Simulation summary

According to GFN1-xTB (tight binding), Mo2S3Se (space group P21/m) (+1.5% uniaxial strain along [010], other dimensions held) (remark: doubtful: it relaxed to a cell whose proportions differ from the given one's by over 8%) has a computed Eg of 0.95 eV. As measured, Mo2S3Se (alloy, P63/mmc) has an optical gap of 1.79 eV (1 layer, photoluminescence).